zinc-blende scandium nitride by PBE → cell volume per atom 14.7 Å^3/atom [experimental value: ScN (Fm-3m): volume 10.94 Å³/atom (diffraction)]
Ni4AgCuSn2 [R-3m] by PET-OMat-S (machine-learned potential) → C11 224.5 GPa, C12 114.2 GPa, C13 88.89 GPa, C33 230.6 GPa, C44 24.90 GPa
SnSiO4 [Cmmm], +1.5% biaxial strain in the (010) plane, other dimensions held by MACE-MPA-0 (machine-learned potential) → strain energy 9.596 meV per atom, half-trace of the in-plane stress tensor (compression negative) 9.644 GPa
BiAlO3 [Imma] by r2SCAN → ρ_calc 8.753 g/cm^3, average nearest-neighbor distance ⟨dNN⟩ 2.015 Å, lattice constant a 5.326 Å, b 7.527 Å, cell length c 5.375 Å, mean Bi-site bond distance (CN = 5) 2.427 Å [experimental value: BiAlO3 (perovskite, R3c): density 8.201 g/cm³ (from unit-cell volume)]
Sr2ZrSnO6 [Fm-3m] by PBE → theoretical bandgap 3.71 eV
Y2CaS4 [Fd-3m] by PBE → conduction-band effective mass 0.54 mₑ
Mg2GeSnN4 [Pc], +1% biaxial strain in the (001) plane by PBE+D3(BJ) → harmonic mean of the directional hole effective masses 0.560 mₑ, strain energy 1.910 meV per atom, half-trace of the in-plane stress tensor (compression negative) 2.458 GPa
SnGe7Pb4 [P3m1] by PET-MAD-S 1.6 (machine-learned potential) → softest optical mode frequency at q = 0 (negative if unstable) 20.93 1/cm
MoAl5 [P6322] by r2SCAN → lattice constant a 4.867 Å, cell length c 8.830 Å, ρ_calc 4.232 g/cm^3, average nearest-neighbor distance ⟨dNN⟩ 2.737 Å [experimental value: a = 4.912, c = 8.86 Å (diffraction); MoAl5 (phase not stated): density 3.981 g/cm³ (X-ray)]
In2ScAlAs4 [P3m1] by PET-OMat-S (machine-learned potential) (remark: without LO-TO splitting) → highest optical phonon frequency at Γ 321 1/cm
Fe6Co6PtNi [P4mm], +3% uniaxial strain along [100] by EAM (force field) → strain energy 2.224 meV per atom, σ_uniaxial (tensile > 0) 2.020 GPa
zinc-blende indium arsenide, +3% biaxial strain in the (110) plane by SevenNet-l3i5 (machine-learned potential) → cell volume per atom 30.8 Å^3/atom [experimental value: unstrained InAs (F-43m): volume 27.79 Å³/atom (diffraction)]